Computed values

Compound	Symmetry	Case	Theory	Volume [Å³/atom]	experiment
In$_6$S$_2$Se$_3$Te$_4$	Cm	-	PBE+D3(BJ)	29	-
cubic SnTe	-	biaxially strained by +2% in the (001) plane	MACE-MPA-0 (machine-learned potential)	34	unstrained SnTe (Fm-3m): volume = 31.45 Å³/atom (diffraction)